First-principles data

Task: estimate the DFT-HSE06 result for Sn substituting for Se in wurtzite MgSe (P63mc) (1 in 24).
Answer: computed largest energy gap near the Fermi level 1.052 eV, computed energy gap between occupied and unoccupied states 0.821 eV, total spin magnetic moment of the cell 2 Bohr magnetons and maximum site-projected spin moment 0.611 Bohr magnetons
In experiments on undoped MgSe (zinc blende, F-43m), the band gap is 4.05 eV (300 K).

Q: What does r2SCAN+D3(BJ)-ATM give for SrLa2ZrO6 (R3, no. 146)?
A: The computed largest energy gap near the Fermi level is 4.719 eV and the computed energy gap between occupied and unoccupied states is 4.719 eV.

Q: What does HISS give for ZrMoO4 (I41/amd)?
A: The computed largest energy gap near the Fermi level is 4.074 eV, the computed energy gap between occupied and unoccupied states is 4.074 eV and the maximum site-projected spin moment is 1.471 Bohr magnetons.

Q: What does M05 give for a neutral selenium-site vacancy (V_Se) (site 7 of 8) in Cu4Ga3AlSe8 (P1, no. 1) (32-atom host supercell)?
A: The computed largest energy gap near the Fermi level is 2.589 eV and the computed energy gap between occupied and unoccupied states is 2.589 eV.

Task: estimate the DFT-HSE06 result for a substitutional calcium impurity at the barium site (Ca_Ba) in BaSrSi (Pnma, no. 62) (on 1 of 8 sublattice sites).
Answer: computed largest energy gap near the Fermi level 0.413 eV and computed energy gap between occupied and unoccupied states 0.413 eV

Task: estimate the MVS result for Cd3ZnSe3Te (Pm, no. 6).
Answer: computed largest energy gap near the Fermi level 2.041 eV and computed energy gap between occupied and unoccupied states 2.041 eV

Q: What does DFT-HSE06 give for Ga substituting for Zn (next to 2 S and 2 Se) in Cd2Zn3S2Se3 (Imm2) (1 in 9)?
A: The computed largest energy gap near the Fermi level is 1.684 eV and the computed energy gap between occupied and unoccupied states is 0.000 eV.

Q: What does HISS give for Cs2CoSiO4 (Cmc21, no. 36)?
A: The computed largest energy gap near the Fermi level is 5.370 eV, the computed energy gap between occupied and unoccupied states is 5.370 eV and the maximum site-projected spin moment is 2.595 Bohr magnetons.

Q: What does DFT (LDA) give for a substitutional sulfur impurity at the oxygen site (S_O) (site 2 of 3) in CsLi2H3O3 (P21/m, no. 11) (on 1 of 12 sublattice sites)?
A: The computed largest energy gap near the Fermi level is 2.925 eV and the computed energy gap between occupied and unoccupied states is 2.925 eV.

Task: estimate the MN15 result for a substitutional tellurium impurity at the molybdenum site (Te_Mo) in wolframite-type magnesium molybdate (on 1 of 4 sublattice sites).
Answer: computed largest energy gap near the Fermi level 6.078 eV and computed energy gap between occupied and unoccupied states 6.078 eV
Measurements on undoped MgMoO4 (C2/m) find a band gap of 4.97 eV (single crystal, optical absorption edge).

Q: What does DFT-HSE06 give for a substitutional iridium impurity at the hafnium site (Ir_Hf) in cubic hafnium(IV) nitride (I-43d, no. 220) (on 1 of 12 sublattice sites) (remark: doubtful)?
A: The computed largest energy gap near the Fermi level is 0.723 eV.
Experimentally, undoped Hf3N4 (cubic (c-Hf3N4), I-43d) has a band gap of 1.8 eV.

Q: What does r2SCAN+rVV10 give for Pb substituting for In in InGa7Se6S2 (P3m1) (1 in 4) (remark: doubtful: the moment doesn't fit the electron count, so bands are partly filled on this k-mesh)?
A: The computed largest energy gap near the Fermi level is 0.367 eV and the computed energy gap between occupied and unoccupied states is 0.000 eV.

Task: estimate the r2SCAN+rVV10 result for a substitutional copper impurity at the zinc site (Cu_Zn) (site 5 of 5) in MgZn7SSe7 (Cm, no. 8) (Cu doping level: 14.3%).
Answer: computed largest energy gap near the Fermi level 1.744 eV and computed energy gap between occupied and unoccupied states 0.000 eV

Task: estimate the DD-r2SCANH result for MgZn2Te3 (Cmc21, no. 36).
Answer: computed largest energy gap near the Fermi level 2.691 eV and computed energy gap between occupied and unoccupied states 2.691 eV

Q: What does DFT-HSE06 give for a substitutional arsenic impurity at the phosphorus site (As_P) in wurtzite indium phosphide (P63mc, no. 186) (on 1 of 18 sublattice sites)?
A: The computed largest energy gap near the Fermi level is 1.361 eV and the computed energy gap between occupied and unoccupied states is 1.361 eV.
As measured, InP (P63mc) has a band gap of 1.42 eV (nanostructure, 300 K, photoluminescence).

Task: estimate the DFT-HSE06 result for a neutral Br vacancy (5-fold site) in K4GaBr5 (I4) (30-atom cell).
Answer: computed largest energy gap near the Fermi level 2.836 eV, computed energy gap between occupied and unoccupied states 1.184 eV, total spin magnetic moment of the cell 1 Bohr magnetons and maximum site-projected spin moment 0.346 Bohr magnetons

Task: estimate the r2SCANh result for Hf2Zr2SSe7 (P3m1).
Answer: computed largest energy gap near the Fermi level 1.149 eV and computed energy gap between occupied and unoccupied states 1.149 eV

Task: estimate the DFT-HSE06 result for a substitutional tin impurity at the silicon site (Sn_Si) in Ge3Si3N8 (P-6, no. 174) (on 1 of 6 sublattice sites).
Answer: computed largest energy gap near the Fermi level 4.345 eV and computed energy gap between occupied and unoccupied states 4.345 eV

Task: estimate the PBEsol+U result for a substitutional tungsten impurity at the molybdenum site (W_Mo) in scheelite-type barium molybdate (on 1 of 4 sublattice sites).
Answer: computed largest energy gap near the Fermi level 4.474 eV and computed energy gap between occupied and unoccupied states 4.474 eV
When undoped BaMoO4 (scheelite, I41/a) is measured, the optical gap is 4.47 eV (powder, ball-milled 30 min at 850 rpm, crystallite size 27 nm, UV-Vis absorption).

Q: What does HISS give for Br substituting for Cl (site 1 of 2) in Cs4AuHCl2 (P2/m) (1 in 8)?
A: The computed largest energy gap near the Fermi level is 3.619 eV and the computed energy gap between occupied and unoccupied states is 3.619 eV.

Task: estimate the DFT-HSE06 result for a substitutional lithium impurity at the magnesium site (Li_Mg) (site 1 of 3) in Mg3ZnO4 (Cm, no. 8) (on 1 of 12 sublattice sites).
Answer: computed largest energy gap near the Fermi level 3.790 eV, computed energy gap between occupied and unoccupied states 0.220 eV, total spin magnetic moment of the cell 1 Bohr magnetons and maximum site-projected spin moment 0.267 Bohr magnetons

Q: What does DFT-HSE06 give for WMo3Se4Te4 (Pmm2, no. 25)?
A: The computed largest energy gap near the Fermi level is 1.215 eV and the computed energy gap between occupied and unoccupied states is 1.215 eV.

Q: What does rVV10 give for a neutral tellurium-on-antimony antisite defect (Te_Sb) in antimony telluroiodide (C2/m, no. 12) (36-atom host supercell) (remark: doubtful)?
A: The computed largest energy gap near the Fermi level is 0.454 eV.
As measured, undoped SbTeI (phase not stated) has an optical gap of 1.28 eV (in the basal plane, E perpendicular to c).

Task: estimate the DD-r2SCANH result for a neutral H vacancy (site 2 of 2) in Li3RhH4 (Cmcm) (48-atom cell).
Answer: computed largest energy gap near the Fermi level 0.794 eV, computed energy gap between occupied and unoccupied states 0.794 eV and total spin magnetic moment of the cell 1 Bohr magnetons

Q: What does DFT-PBEsol give for a substitutional manganese impurity at the silicon site (Mn_Si) in chalcopyrite-type zinc silicon phosphide (on 1 of 10 sublattice sites) (remark: doubtful)?
A: The computed largest energy gap near the Fermi level is 0.342 eV.
In the lab, undoped ZnSiP2 (I-42d) shows a band gap of 2.14 eV (124 K, pseudodirect or indirect, weak, E perpendicular to c, possibly defect-related, absorption).

Task: estimate the DFT-HSE06 result for Sn3GeSi6 (R3m, no. 160).
Answer: computed largest energy gap near the Fermi level 0.429 eV and computed energy gap between occupied and unoccupied states 0.429 eV

Task: estimate the DSH result for a neutral Mo-on-W antisite in WMoAs2Br2 (P3m1) (24-atom cell).
Answer: computed largest energy gap near the Fermi level 0.934 eV and computed energy gap between occupied and unoccupied states 0.934 eV

Q: What does PBEsol+D3(BJ) give for Br substituting for S (site 2 of 3) in Sn2GeS3Se3 (P3m1) (1 in 12)?
A: The computed largest energy gap near the Fermi level is 0.287 eV and the computed energy gap between occupied and unoccupied states is 0.000 eV.

Task: estimate the DFT-HSE06 result for a neutral phosphorus-site vacancy (V_P) (next to 1 Al, 2 Ga and 1 In) in InGa2Al2P5 (Cm, no. 8) (30-atom host supercell) (remark: doubtful: the cells may be in different spin or electronic states, so their differences needn't come from the stated change).
Answer: computed largest energy gap near the Fermi level 1.189 eV, total spin magnetic moment of the cell 0.000 Bohr magnetons and maximum site-projected spin moment 0.000 Bohr magnetons

Task: estimate the r2SCAN-L result for vesignieite (BaH2Cu3V2O10) (C2/m, no. 12) (remark: not the ground state).
Answer: computed largest energy gap near the Fermi level 1.056 eV and computed energy gap between occupied and unoccupied states 0.289 eV

Task: estimate the DFT-PBEsol result for a substitutional hafnium impurity at the zirconium site (Hf_Zr) in K2Li2ZrTe4 (C2, no. 5) (on 1 of 4 sublattice sites).
Answer: computed largest energy gap near the Fermi level 1.386 eV and computed energy gap between occupied and unoccupied states 1.386 eV

Q: What does LDA+U give for a substitutional germanium impurity at the lithium site (Ge_Li) in layered lithium niobite (on 1 of 8 sublattice sites)?
A: The computed largest energy gap near the Fermi level is 1.610 eV and the computed energy gap between occupied and unoccupied states is 0.000 eV.